Calculated properties

Within WC, the (001) surface of CdSb [Pbca] (8.5 Å film) is found to have an E$_{vac}$ − E$_{VBM}$ of 4.44 eV. A (100) thin film of TiNbO$_4$ (approximately 10 Å in thickness, {110}-oriented with respect to the parent tetragonal axes) was studied in DFT-PBEsol, where its density of states within about 0.2 eV of the Fermi energy equals 0.446 states/eV per atom. Within DFT-PBE, the (11$\bar{2}$0) face of ordered W$_{0.5}$Mo$_{0.5}$N [P3m1] (7.3 Å slab) is found to have a workfunction of 4.13 eV. TiWAl$_4$ [I$\bar{4}$m2] was studied in DFT-PBE, where its cell parameter a equals 3.943 angstrom and its c equals 23.99 angstrom. Within DFT-PBEsol, the (11$\bar{2}$0) face of ordered Sc$_{0.5}$Ga$_{0.5}$N [P3m1] (5.1 Å slab) is found to have an electron affinity χ of 2.97 eV. Within DFT (LDA), CoAl [R$\bar{3}$m] is found to have a density of states within about 0.2 eV of the Fermi energy of 0.918 states/eV per atom, a mean Fermi velocity ⟨v$_F$⟩ of 3.268 10⁵ m/s, a spin polarization P close to the Fermi level of -44.34 % and a largest atomic spin magnetic moment of 0.739 μ_B. A neutral Al vacancy (site 3 of 4) in Al4BAs5 [R3m] (40-atom cell) was studied in DFT-PBE, where its theoretical occupied-unoccupied gap equals 0.000 eV. The (10$\bar{1}$0) face of LuY [R$\bar{3}$m] (6.0 Å slab) was studied in DFT-PBEsol, where its workfunction equals 3.03 eV. A sheet of SnBi2Se2Te2 [R3m] (1 layer) was studied in DFT (LDA), where its theoretical lowest direct band-gap energy E$_{dir}$ equals 0.405 eV. Within DFT-PBE, a neutral K vacancy in K2OsBr6 [Fm-3m] (36-atom cell) is found to have a density of states within about 0.4 eV of the Fermi energy of 0.404 states/eV per atom, a spin polarization P close to the Fermi level of -68.73 %, a total magnetization of the cell of 9 μ_B and a largest atomic spin magnetic moment of 1.530 μ_B. A neutral Bi-on-Sb antisite ($\mathrm{Bi_{Sb}}$) in BiSbTe$_3$ [C2/m] (30-atom simulation cell, with respect to the elemental phases) was studied in MACE-MPA-0+D3(BJ) (machine-learned potential), where its formation energy equals -0.25 eV. TaSbO5 [C2/m] was studied in DFT-PBE, where its cell parameter a equals 7.825 angstrom, its cell parameter along the b axis equals 7.718 angstrom and its c equals 6.830 angstrom. LaFe$_2$Si$_2$ [I4/mmm] was studied in DFT-PBE, where its cell parameter a equals 4.061 angstrom, its c equals 9.952 angstrom, its theoretical density equals 6.207 g/cm³, its average nearest-neighbor distance equals 2.474 angstrom and its minimum nearest-neighbour distance equals 2.291 angstrom. When LaFe2Si2 (I4/mmm) is measured, a = 4.059, c = 10.163 Å (powder X-ray diffraction). rutile HfO$_2$ was studied in DFT-PBE, where its orientationally averaged electronic relative permittivity ε$_r$,∞ equals 4.644, its n$_∞$ (orientational average) equals 2.155 and its double refraction (n$_e$ − n$_o$) equals 0.136. When HfO2 (phase not stated) is measured, the electronic permittivity is 4 (refractive index squared) and the refractive index is 1.95 (infrared). A neutral missing Cr atom ($\mathrm{v_{Cr}}$) in FeCr$_2$O$_4$ [Fd$\bar{3}$m] (28-atom simulation cell, with respect to the elemental phases) was studied in revPBE (remark: doubtful: it includes the strain energy of another functional's geometry), where its formation energy equals 0.93 eV. MgZn$_2$HgSe$_4$ [Pmm2] was studied in DFT-r2SCAN, where its atomic volume equals 25.2 Å³ per atom. A neutral missing Ir atom ($\mathrm{v_{Ir}}$) in RuIrO$_4$ [P$\bar{4}$2$_1$m] (24-atom simulation cell, with respect to the elemental phases) was studied in DFT-r2SCAN, where its formation energy equals 3.42 eV. Within DFT-PBE, ordered Ge$_{0.625}$Si$_{0.375}$ [P3m1] is found to have a cell parameter a of 3.986 angstrom and a c of 13.09 angstrom. Within DFT-r2SCAN, β-Si$_3$N$_4$ is found to have a theoretical largest spacing between adjacent energy levels near the Fermi level of 4.950 eV and a theoretical occupied-unoccupied gap of 4.950 eV. Measurements on Si3N4 (amorphous) find a band gap of 5.0 eV (298 K). A neutral Se-on-S antisite ($\mathrm{Se_{S}}$) (site 2 of 5) in Mg$_3$Cd$_3$S$_5$Se [P3m1] (36-atom simulation cell, with respect to the elemental phases) was studied in MACE-MPA-0+D3(BJ) (machine-learned potential), where its formation energy equals 0.36 eV. Within PET-OMat-S (machine-learned potential), the (1 1 0) face of zinc-blende TaC (6.8 Å slab) is found to have a surface formation energy of 2.04 J/m2. In the lab, TaC (phase not stated) shows a mean surface energy of 1.29 J/m² (1373 K). Within r²SCAN+rVV10, PtPdCo$_2$ [Pmmm] is found to have a density of states within about 0.2 eV of the Fermi energy of 0.806 states/eV per atom, a mean Fermi velocity ⟨v$_F$⟩ of 3.822 10⁵ m/s, a spin polarization P close to the Fermi level of -61.78 % and a largest atomic spin magnetic moment of 2.210 μ_B. CrW$_3$C$_2$N$_2$ [Fmm2] (ε$_{biaxial}$ = -2.4%, strain plane (001) in the ordered-cell basis) was studied in DFT-PBEsol, where its cell parameter a equals 5.409 angstrom, its cell parameter along the b axis equals 5.530 angstrom and its c equals 9.995 angstrom. The (001) surface of NbS2 [P42/mnm] (8.2 Å film) was studied in DFT-PBEsol, where its surface formation energy equals 0.94 J/m2.